Simulation summary

crystal & symmetry & case & measured & functional & result \\
\hline
ScAgSeTe & R-3m & at 0.5 gigapascals & - & DFT (LDA) & theoretical direct band gap 1.150 eV \\
W2GeSi3 & Cm & - & - & MACE-MPA-0 (machine-learned potential) & lowest optical phonon frequency at Γ (imaginary shown as negative) 124.5 cm-1 \\
ZrSe2I2 & C2/m & biaxial ε∥ = +1%, (001) plane & - & rVV10 & theoretical direct band gap 1.043 eV \\
SrSnSe2 & R-3m & - & - & WC & hole effective mass (harmonic mean over directions) 0.296 m0 \\
Co2C & Pnnm & -2.25% biaxial strain in the (001) plane, other dimensions held & - & DFT (LDA) & density of electronic states g(E) within roughly 0.2 eV on either side of the Fermi level 0.856 states/eV per atom \\
MgCdHgSe3 & Cm & - & - & PET-OMAD-S (machine-learned potential) & B0 48 GPa \\
Ru2Rh4In5Ga & I4mm & +1% strain applied along the [110] axis & - & PET-MAD-S 1.6 (machine-learned potential) & average volume per atom 16 Å³/atom \\
YHBrI & P63mc & -1% uniaxial strain along [0001] & - & PET-OMAD-S+D3(BJ) (machine-learned potential) & average volume per atom 22 Å³/atom \\
Ba3Mg2As4 & C2/m & at 4.5 gigapascals & - & SOGGA & lowest optical phonon frequency at Γ (imaginary shown as negative) 67.38 cm-1 \\
Ba3TaNbO8 & R3m & - & - & DFT (r2SCAN) & ρ 5.955 g/cc; mean NN distance 2.030 Å; cell length a 6.068 Å; cell parameter along the c axis 21.35 Å; average distance between Nb and its 4 nearest neighbours 1.849 Å; average distance between Ta and its 4 nearest neighbours 1.850 Å \\
Si3SnO6 & R-3m & - & - & DFT (r2SCAN) & Debye temperature from elastic wave velocities 643.2 K \\
Cd4SnSiO8 & I-4 & - & - & DFT (r2SCAN) & ρ 5.854 g/cc; mean NN distance 1.911 Å; cell length a 7.662 Å; cell parameter along the c axis 7.001 Å; avg. NN distance at the Cd site (4 neighbors) 2.206 Å \\
NaKTl2Br4 & Cmmm & - & - & DFT (PBEsol) & static dielectric constant ε0 12 \\
TaNb2Ge6 & C222 & - & - & DFT (r2SCAN) & λ 0.688; 300 K electron mean free path 4.202 nm \\
In2Al2SbAs3 & Cm & - & - & DFT (LDA) & theoretical direct band gap 0.348 eV \\
L12 TiIr3 & Pm-3m & - & volume 14.36 Å³/atom (diffraction) & hybrid DFT (HSE06) & average volume per atom 14 Å³/atom \\